{"compound": "LuCu₆O₈", "space_group": "Fm3̄m", "method": "PBEsol", "remark": "without LO-TO splitting", "ω_max(Γ) [1/cm]": 557}
{"compound": "FePt₂Ni", "space_group": "P2/m", "method": "PBEsol", "V/N [Å³/atom]": 13.3}
{"compound": "Ag3PS4", "space_group": "Pmn21", "method": "GLLB-SC", "calculated Eg^dir [eV]": 2.330, "lab value": "band gap 2.43 eV (powder, diffuse reflectance)"}
{"compound": "C₆H₂Br₂N₂O", "space_group": "P2₁2₁2₁", "method": "r²SCAN+D3(BJ)", "calculated Eg^dir [eV]": 2.134}